Simulation summary

compound; symmetry; case; functional; remark; volume [Å³/atom]; expt.
ZrNH; F-43m, no. 216; -; DFT-PBEsol; -; 10.2; -
MgHg2ZnTe4; P-4m2, no. 115; -; DFT-PBEsol; -; 32.4; -
C8H6I4; P-1, no. 2; -; r2SCAN+D3(BJ); -; 16.8; -
ScRuNiGe2; I-4m2, no. 119; -; SevenNet-0 (machine-learned potential); -; 16.1; -
B6NP5; Pmm2, no. 25; +1.5% (001) biaxial strain; DFT-PBEsol; -; 10.8; -
C6H11NO2; P-1, no. 2; uniaxial strain ∥ [010]: +0.5%; r2SCAN+D3(BJ); -; 7.6; unstrained C6H11NO2 (P-1): volume = 8.07 Å³/atom (293 K, diffraction)
face-centered cubic xenon; -; -; PET-OMat-S+D3(BJ) (machine-learned potential); -; 62.7; -
KAlTe2; C2/c, no. 15; -; SCAN+rVV10; -; 35.8; -
Mg4Zn3O7; R-3m, no. 166; at 4 GPa; MACE-MPA-0 (machine-learned potential); -; 9.7; -
Hf2CAs; P63/mmc; +1% biaxial strain in the (0001) plane; HISS; -; 15.9; -
Co2Pt2Ni3Al7; P4/mmm, no. 123; -; hybrid DFT (HSE06); -; 12.3; -
HfZrTi6Mn4; I4/mmm; at 15 GPa; DFT (r2SCAN); -; 14.0; -
CoRhCl6; R-3, no. 148; at 6 GPa; DFT (r2SCAN); doubtful: the run may have ended in a false, metastable or unconverged electronic or spin state; 18.3; -
Bi2Sb2O3; R-3m, no. 166; -; r2SCAN+D3(BJ); -; 20.7; -
Ge3Sn2S3Te2; Cm, no. 8; -; DFT-PBEsol; -; 23.9; -
NaCaLaBr6; P3; -; DFT (r2SCAN); -; 28.2; -